| Crystal | Symmetry | System | Functional | Remark | IP [eV] | lab value |
|---|---|---|---|---|---|---|
| orthorhombic dicesium oxide (001) | #58 | film thickness 6.3 Å | GGA-PBEsol | - | 1.69 | - |
| tetragonal MgZnO2 (110) | #123 | film thickness 4.3 Å | LDA | - | 4.75 | - |
| rhombohedral W4Se7S | #160 | 2D form, N = 2 layers | LDA | doubtful | 5.15 | - |
| indium monophosphide (110) | - | film thickness 10.4 Å | GGA-PBEsol | - | 5.18 | ionisation energy 5.69 eV (zincblende, (110) face, 300 K, photoemission) |
| H2ZnO2 | P-3m1 | sheet, 4 layers | HSE06@PBE | - | 5.34 | - |
| trigonal SnSSe | #156 | 2D form, N = 4 layers | HSE | doubtful | 6.80 | - |
| CdI2-type hafnium(IV) selenide | - | 2D form, 1L | LDA | - | 5.70 | - |
| cubic aluminium nitride (110) | #216 | film thickness 7.7 Å | RPBE | - | 5.42 | AlN (P63mc): ionisation energy 9.5 eV (air-exposed epitaxial film, unchanged after sputter and anneal, synchrotron ARUPS) |
| zinc monoselenide | - | (110)-oriented film, film thickness ~12 Å | GGA-PBEsol | - | 5.67 | - |
| monoclinic diindium trioxide (100) | #12 | film thickness 6.4 Å | GGA-PBE | - | 6.49 | In2O3 (Ia-3): ionisation energy 8.15 eV |
| monoclinic ScBiSb2Se3Te3 | #6 | 2D form, 1L | r2SCAN+rVV10 | doubtful | 5.70 | - |
| rhombohedral Al4C3 | R-3m | (11-20) surface, 8.3 Å film | LDA | - | 4.97 | - |
| cubic sodium monosulfide (110) | - | film thickness 13.9 Å | GGA-PBE | - | 4.57 | - |
| Pt4SeS5Te2 | - | 2D form | PBE+D3(BJ) | doubtful | 5.31 | - |
| tetragonal SnSi2Ge3 (100) | #119 | H-passivated thin film, t = 6.1 Å | PBE0@PBE | - | 5.17 | - |
| In4AlP3Sb2 | Cm | (010) surface, 6.4 Å film | GGA-PBEsol | - | 5.09 | - |
| tetragonal plumbous oxide | #129 | 2D form, N = 4 layers | RPBE | - | 4.04 | - |
| zinc-blende SiGe (110) | - | H-passivated thin film, t = 11.9 Å | RPBE | - | 4.48 | - |
| Al2PSb | P3m1 | (11-20) surface, 10.2 Å film | LDA | - | 5.15 | - |
| trigonal Pb3SSe2 (11-20) | #164 | film thickness 8.7 Å | r²SCAN | - | 4.93 | - |
| orthorhombic WMoSe4 | #59 | 2D form, 1L | revPBE | - | 5.07 | - |
| zinc-blende GaSb | F-43m | (110) surface, 4.3 Å film | PBE+D3(BJ) | - | 4.80 | ionisation energy 4.91 eV ((110) face) |
| tetragonal YScInN3 (110) | #107 | film thickness 4.7 Å | GGA-PBE | - | 3.59 | - |
| chalcopyrite zinc tin diarsenide (110) | - | film thickness 4.1 Å | HSE | - | 5.53 | - |